- RuCo3Ni2 in Pmmm: DFT-LDA net spin moment 0.90 μ_B/atom
- SrMn2Si2 in P4mm: GGA-PBEsol net spin moment 0.89 μ_B/atom
- Fe1 Na1 O2 in R-3m, rhombohedral, ferromagnetic order: HSE net spin moment 0.25 μ_B/atom
- C1 Co3 Hg1 in Pm-3m, cubic: PW91 net spin moment 0.25 μ_B/atom
- Zr3Mn3Sn2 in P-6m2: AM05 net spin moment 1.17 μ_B/atom
- Ni1 Pt1 in R-3m, rhombohedral: PW91 net spin moment 0.50 μ_B/atom [observed: Ni0.5Pt0.5 (alloy, Fm-3m): saturation moment per atom = 0.22 μB (average moment per atom)]
- Co5 Fe1 Mn1 Pt1 in Pmmm, orthorhombic, ε_[010] = +1%, uniaxial: GGA-PBE net spin moment 1.77 μ_B/atom
- Co7 Ni1 in Pmm2, orthorhombic, biaxially strained by +1.5% in the (001) plane: WC net spin moment 1.50 μ_B/atom
- La2 O6 Sc1 Ti1 in P4/mmm, tetragonal: GGA-PBE net spin moment 0.05 μ_B/atom
- Cu1 Mn3 O8 Sc1 in P6_3mc, hexagonal: r²SCAN net spin moment 0.69 μ_B/atom
- Ca1 Ni4 O8 in R-3m, rhombohedral: revPBE net spin moment 0.14 μ_B/atom
- Cr4 P2 Zr1 in P4_2/mnm, tetragonal: GGA-PBE net spin moment 0.00 μ_B/atom
- Fe4 Ni1 in R-3m, rhombohedral: GGA-PBE net spin moment 2.22 μ_B/atom [observed: Fe0.8Ni0.2 (alloy): saturation moment per atom = 2.22 μB]
- Cr3 F10 K1 in Fdd2, orthorhombic: r²SCAN net spin moment 0.21 μ_B/atom
- Heusler MnNi2Sn in Fm-3m, cubic: r2SCAN+rVV10 net spin moment 1.11 μ_B/atom [observed: saturation moment per atom = 1.05 μB (L21, spontaneous magnetisation at 4.2 or 5 K)]
- Co3 Ni3 Pd1 Zn1 in P4mm, tetragonal: DFT-LDA net spin moment 0.85 μ_B/atom
- Au1 Nd1 O1 S1 in P4/nmm, tetragonal: GGA-PBEsol net spin moment 0.75 μ_B/atom
- Co1 F2 in P4_2/mnm, tetragonal, biaxially strained by -4.5% in the (001) plane: PBE+U net spin moment 0.00 μ_B/atom
- Co1 O8 Pb2 V2 in P2_1/m, monoclinic: r²SCAN net spin moment 0.00 μ_B/atom
- Ga3 Mn1 O8 Sr2 in P2_1, monoclinic: PBE+U net spin moment 0.29 μ_B/atom
- EuZrO2Cl2 in P4mm: GGA-PBEsol net spin moment 1.14 μ_B/atom
- Cr2 Ge3 Hf2 Ti1 in Cmcm, orthorhombic: GGA-PBE net spin moment 0.30 μ_B/atom
- Co1 Si2 Ta1 Zr1 in I-4m2, tetragonal, biaxially strained by -3% in the (001) plane: WC net spin moment 0.33 μ_B/atom
- CoAl2O4 in Fd-3m, on the lattice of CoFe2O4: WC net spin moment 0.43 μ_B/atom